| Crystal | Symmetry | Case | Theory | Computed bandgap [eV] | measured |
|---|---|---|---|---|---|
| Al₂GaN₃ | - | (010)-cut slab, ~14 Å thick ({110} of the parent cubic lattice), outermost Al replaced by In | HSE06@PBE | 1.27 | - |
| 14H-CdI₂ | - | ultrathin sheet, thickness of 3 layers | DFT-LDA | 2.15 | bulk CdI2 (phase not stated): band gap = 3.1 eV (bulk) |
| KCl | - | (001) face, 9.4 Å thick | HSE | 6.19 | bulk KCl (Fm-3m): band gap = 8.7 eV |
| α-quartz GeO2 | P3221 | (0001) surface, 5.7 Å film | GGA-PBE | 1.96 | bulk GeO2 (hexagonal, quartz type, P3121): band gap = 6.6 eV |
| β-Ge3N4 | P63/m | (0001) surface, 4.6 Å film | PBE0@PBE | 2.18 | - |
| orthorhombic tridymite (SiO₂) | C222₁ | (110) face, 13.1 Å thick | HSE06@PBE | 3.59 | bulk SiO2 (α-quartz, P3121): band gap = 8.9 eV |
| Bi₂Sb₂SeSTe₄ | Cm | - | HSE | 0.83 | - |
| MoSSe | Pnma | ultrathin sheet, thickness of 3 layers | r2SCAN+D3(BJ)-ATM | 1.22 | MoSSe (Janus 1H monolayer, P3m1): optical gap = 1.75 eV (monolayer, 77 K, photoluminescence) |
| TaNbO5 | Cm | - | rSCAN | 3.25 | - |
| scotlandite (PbSO₃) | - | (010) face, 8.0 Å thick | r²SCAN | 2.91 | - |
| CaH4CdO4 | P2/m | sheet, 3 layers | HSE06@PBE | 4.33 | - |
| W3Ge2Si4 | C2/m | (100) surface, 11.9 Å film | RPBE | 0.00 | - |
| Ga₅P₃As₂ | R3m | (112̄0) face, 4.0 Å thick | HSE03 | 2.29 | bulk GaAs0.4P0.6 (alloy, F-43m): band gap = 2.1 eV (300 K) |
| Rh₂WTi | P4/mmm | (110) face, 9.8 Å thick | r²SCAN | 0.00 | - |
| zinc-blende BeTe | - | (110) face, 11.9 Å thick | DFT-LDA | 1.72 | bulk BeTe (F-43m): band gap = 2.8 eV (indirect) |
| alpha-HgI₂ | P4₂/nmc | ultrathin sheet, thickness of 5 layers | HSE06@PBE | 2.18 | bulk HgI2 (tetragonal (red), P42/nmc): band gap = 2.1 eV (single crystal) |
| Cu₄Au | R3̄m | - | vdW-DF-C09 | 0.00 | - |
| LiCoO2 | P4/mmm | - | PBE+U | 0.00 | - |
| RbF | - | (001)-cut slab, approximately 11 Å thick, with Ag on the outermost Rb sites | PBE+D3 | 1.68 | - |
| LiC | Immm | (100) face, 10.9 Å thick | HSE06@PBE | 4.64 | - |
| RuAl₂ | Fm3̄m | (311) face, 12.2 Å thick | DFT-LDA | 0.00 | bulk RuAl2 (Fddd): band gap = 0.3 eV (polycrystal, 95% dense, Arrhenius fit of resistivity above 500 K) |
| NbTaN₂ | Pmc2₁ | - | GGA-PBE | 0.00 | - |
| CdZnTe2 | P3m1 | (11-20) surface, 9.0 Å film | GGA-PBE | 1.73 | - |
| GaInSb₂ | P3m1 | (112̄0) face, 8.9 Å thick | HSE03 | 1.32 | bulk Ga0.5In0.5Sb (alloy, F-43m): band gap = 0.43 eV |
| HgCdS₂ | P3m1 | (112̄0) face, 8.3 Å thick | rev-vdW-DF2 | 1.27 | - |
| Mg₂PCl | P6̄m2 | (112̄0) face, 9.0 Å thick | r²SCAN | 2.34 | - |
| In₄AsP₃ | P4̄3m | - | r2SCANh | 1.06 | - |
| cubic BaCl₂ | - | (111) face, 8.4 Å thick | HSE06@PBE | 6.61 | - |
| SnTiS₄ | C2/m | ultrathin sheet, thickness of 3 layers | GGA-PBE | 0.00 | - |
| Mg₂SrN₂ | P3̄m1 | (112̄0) face, 7.3 Å thick | r²SCAN | 1.03 | - |
| As₂O₃ | Fdd2 | ultrathin sheet, 1 ML | HSE06@PBE | 5.34 | bulk As2O3 (monoclinic, P21/c): band gap = 4.0 eV |
| hexagonal close-packed Ag | - | (101̄0) face, 12.3 Å thick | GGA-PBEsol | 0.00 | bulk Ag (Fm-3m): band gap = 0 eV (a metal, no gap) |